TlAlO2 (space group R32) / HSE06 / computed minimum direct energy gap 3.77 eV
Hg₂ICl (space group I4mm) / HSE06 / computed minimum direct energy gap 3.38 eV
SbI₃ (space group Cc) / HSE06 / computed minimum direct energy gap 2.07 eV; vs observed: SbI3 (R-3): band gap 2.3 eV
Na₂Li₂AgCl₅ (space group Immm) / r²SCAN+rVV10 / computed minimum direct energy gap 3.95 eV
Na₂TiSe₂S (space group Imm2) / HSE06 / computed minimum direct energy gap 2.29 eV
RbLiS (space group P4/nmm) / HSE06 / computed minimum direct energy gap 3.89 eV / crystallographic density Dx 2.92 g/cm3 / energy relative to competing phases -17 meV atom⁻¹
K₂Ba₂O₃ (space group I2₁3) / r²SCAN / computed minimum direct energy gap 3.99 eV
CuNbCl₆ (space group R3) / HSE06 / computed minimum direct energy gap 1.91 eV
WO₃ (space group P31m) / r²SCAN+U / computed minimum direct energy gap 3.43 eV; vs observed: WO3 (P21/c): smallest direct gap 3.5 eV (direct optical gap, photoelectrochemical)
Ba₃GeS₄ (space group R3m) / r²SCAN / computed minimum direct energy gap 1.65 eV
CrSiTe₃ (space group R3̄) / HSE06 / computed minimum direct energy gap 1.28 eV; vs observed: smallest direct gap 1.2 eV
Li₃AlSb₂ (space group Ibam) / r²SCAN+rVV10 / computed minimum direct energy gap 0.83 eV
Cu2Ga2Te3S (space group Cm) / HSE06 / computed minimum direct energy gap 1.20 eV
InGa₃Se₄ (space group Pm) / HSE06 / computed minimum direct energy gap 1.60 eV
CsRbPdC₂ (space group P3̄m1) / r²SCAN+rVV10 / computed minimum direct energy gap 1.83 eV
SnGeTe₂ (space group R3m) / HSE06 / computed minimum direct energy gap 0.76 eV